Computed values

According to r2SCAN+rVV10, InSbSe (space group Pnma) has a magnetic moment of 0.00 μB/atom.
According to HSE06+D3, P (space group P-1) has a volume of 23.0 Å³/atom. Experiment gives it a volume of 26.47 Å³/atom (158 K, diffraction).
According to r²SCAN, the strontium zinc silicide Sr4Zn3Si5 (space group P6_3/mmc) has a shear modulus of 48 GPa and a Young's modulus of 113 GPa.
According to r2SCAN+D4, Nb3Te2 (space group I4/mmm) has a volume of 22.8 Å³/atom.
According to strained cells' stresses (r2SCAN+rVV10), the lanthanum yttrium sulfide LaY3S6 (space group P2_1/m) has a longitudinal modulus, as AMSET was given it of 126 GPa.
At the r²SCAN level, the magnesium iron oxide MgFeO4 (space group Cmcm) shows a free path beyond which half of the heat is carried at 300 K by the Boltzmann equation in r2SCAN of 23.2 nm, a share of the heat-carrying phonons' scattering that is by four-phonon collisions at 300 K by the Boltzmann equation in r2SCAN of 8.6 % and a share of the lattice thermal conductivity in r2SCAN at 300 K that is left in grains of 50 nm of 62.9 %.
At the r2SCAN+rVV10 level, the potassium indium sulfide KIn5S8 (space group Cm) shows an electron mass in the lightest direction of 0.19 mₑ, an electron mass in the heaviest direction of 0.26 mₑ, an electrons' distance to the next band at their edge of 0.84 eV, an electrons' least distance to the next band, among the states near their edge of 0.62 eV, a distance from the electrons' edge to the other spin's of 0.00 eV and a hole mass in the lightest direction of 0.55 mₑ.
According to HSE, the Ru-Sn compound RuSn (space group P2_13) (temperature: 300) has a lattice thermal conductivity along c at 300 K by the Boltzmann equation in HSE06 of 7.41 W/(m K).
According to r²SCAN, Sc3S4 (space group Cmmm) has a plasma energy in r2SCAN of 3.66 eV, a resistivity at 300 K of a square wire 8 nm wide in r2SCAN of 44.8 μΩ cm, a phonon-limited resistivity at 77 K by Ziman's formula in r2SCAN of 2.13 μΩ cm, a Drude lifetime of the electrons at 300 K in r2SCAN of 15.8 fs, a rise of the phonon-limited resistivity with temperature at 300 K in r2SCAN of 0.396 % per K and a ratio of the highest to the lowest resistivity by direction in r2SCAN of 1.05.
At the Boltzmann equation in r2SCAN+rVV10 level, galenobismutite (PbBi2S4) shows a mean width of the phonons, as a share of their frequency, at 300 K by the Boltzmann equation in r2SCAN of 8.10 %.
According to r²SCAN, the Hf-Cu-Ga compound Hf3Cu4Ga4 (space group Immm) has a volume of 15.4 Å³/atom.
According to r²SCAN, the neodymium ruthenium carbide Nd2RuC4 (space group Ibam) has a density of 6.91 g/cm³, an energy above competing phases of -8 meV/atom and a states at Fermi level of 0.13 per eV per atom.
According to r²SCAN, BaAuO2 (space group C2/m) has a lattice thermal conductivity along a at 300 K by the Boltzmann equation in r2SCAN of 5.17 W/(m K), a lattice thermal conductivity along b at 300 K by the Boltzmann equation in r2SCAN of 2.57 W/(m K), a lattice thermal conductivity along c at 300 K by the Boltzmann equation in r2SCAN of 2.78 W/(m K), a free path beyond which half of the heat is carried at 300 K by the Boltzmann equation in r2SCAN of 12.9 nm, a mean lattice thermal conductivity with one isotope of each element at 300 K by the Boltzmann equation in r2SCAN of 3.52 W/(m K) and a share of the heat-carrying phonons' scattering that is by four-phonon collisions at 300 K by the Boltzmann equation in r2SCAN of 9.6 %.
At the r²SCAN level, the (20-21) surface plane of Hf-Ni-Al compound Hf6NiAl2 (space group P-62m) (no spin) shows a surface energy of 2.10 J/m2.
At the r²SCAN level, the (01-18) surface plane of zirconium niobium carbide ZrNb2C2 (space group R-3m) shows a work function of 3.55 eV.
According to r2SCAN+rVV10, B1 Se1 W1 (space group R-3m) has a bulk modulus of 84 GPa.